NASICON-type NaMo2(PO4)3: calculated and measured properties

Volume: calculated: r²SCAN+rVV10 13.21 Å³/atom | expt.: 13.14 Å³/atom (diffraction)